First-principles data

Q: What does MS2 give for L12 Ni₃Al?
A: The polycrystalline shear modulus G is 108 GPa, the isotropic modulus of elasticity E is 276 GPa, the Poisson coefficient ν in the isotropic approximation is 0.274, the C11 is 286 GPa, the C12 is 163 GPa and the C13 is 163 GPa.
When Ni3Al (Pm-3m) is measured, the shear modulus is 77 GPa (γ', polycrystalline average), the Young's modulus is 203.1 GPa (polycrystal, 298 K), the Poisson's ratio is 0.3 (L1_2), the C11 is 224.3 GPa (cubic, single crystal) and the C12 is 148.6 GPa (cubic L12, single crystal).

Q: What does r2SCAN0 give for hcp Tm (P6₃/mmc) (remark: perhaps far from converged in the k-mesh)?
A: The C33 is 121 GPa, the C44 is 39.7 GPa and the C66 is 35.7 GPa.
Measurements on it find a C33 of 81.5 GPa (ultrasonic velocities at room temperature) and a C44 of 28.2 GPa (ultrasonic velocities at room temperature).